{"compound": "Ca5Mg", "space_group": "P-62m, No. 189", "method": "r2SCAN", "V/N [Å3/atom]": 39.0}
{"compound": "Rb2CuFeCl6", "space_group": "Fm-3m", "method": "r2SCAN+rVV10", "V/N [Å3/atom]": 23.3}
{"compound": "LiBaLaWO6", "space_group": "I-4, No. 82", "method": "HSE06", "V/N [Å3/atom]": 12.9}
{"compound": "Cs7LiSi8", "space_group": "Pa-3, No. 205", "method": "r2SCAN", "V/N [Å3/atom]": 37.8}
{"compound": "Pa2UAl", "space_group": "P42/mmc, No. 131", "method": "r2SCAN", "V/N [Å3/atom]": 22.6}
{"compound": "CsLaCdTe3", "space_group": "Cmcm, No. 63", "method": "PBE", "V/N [Å3/atom]": 41.9, "experimental value": "volume = 39.28 Å³/atom (293 K, diffraction)"}
{"compound": "TlPS3", "space_group": "Immm, No. 71", "method": "r2SCAN+rVV10", "V/N [Å3/atom]": 24.2, "experimental value": "volume = 24.65 Å³/atom (diffraction)"}
{"compound": "As2S3", "space_group": "P4132, No. 213", "method": "r2SCAN", "V/N [Å3/atom]": 43.6, "experimental value": "As2S3 (P21/c): volume = 23.38 Å³/atom (diffraction)"}